Computed values

Nb2RhPt in I4/mmm by DFT (r2SCAN) => volume 15.9 A^3/atom
orthorhombic C₂PdY₄ in Cmcm, #63 by DFT (r2SCAN) => volume 20.4 A^3/atom
hexagonal Ru₃Tc in P6₃/mmc, #194 by DFT (r2SCAN) => volume 13.6 A^3/atom
orthorhombic NbRb₃Se₂Te₂ in Fmm2, #42 by r²SCAN+rVV10 => volume 38.9 A^3/atom
tetragonal Ag₃AuHf₄ in P4mm, #99 by DFT (r2SCAN) => volume 19.3 A^3/atom
Y3Mg3CuSi2 in P-62m by DFT (r2SCAN) => volume 21.2 A^3/atom
cubic Ru₂UZn₂₀ in Fd3̄m, #227 by DFT (r2SCAN) => volume 15.2 A^3/atom
triclinic Ga₃InSn in P1̄, #2 by DFT (r2SCAN) => volume 22.1 A^3/atom
orthorhombic As₄Ba₃Pt₄ in Immm, #71 by DFT (r2SCAN) => volume 23.9 A^3/atom
ScMg2Au2 in Pmmn by DFT (r2SCAN) => volume 20.8 A^3/atom
monoclinic AgAsOSe in P2₁, #4 by DFT (r2SCAN) => volume 21.1 A^3/atom
hexagonal Al₃CsO₂₁Se₈ in P6̄2c, #190 by DFT (r2SCAN) => volume 15.0 A^3/atom; vs experiment: volume = 14.72 Å³/atom (293 K, diffraction)
K2CdF4 in Pbam by DFT (r2SCAN) => volume 17.2 A^3/atom
monoclinic Si₄Ti₃Y₂ in P2₁/c, #14 by DFT (r2SCAN) => volume 17.9 A^3/atom
trigonal Ca₃Sb₂ in P3̄m1, #164 by r²SCAN+rVV10 => volume 33.4 A^3/atom
tetragonal AuCrTi₂ in P4/mmm, #123 by DFT (r2SCAN) => volume 15.4 A^3/atom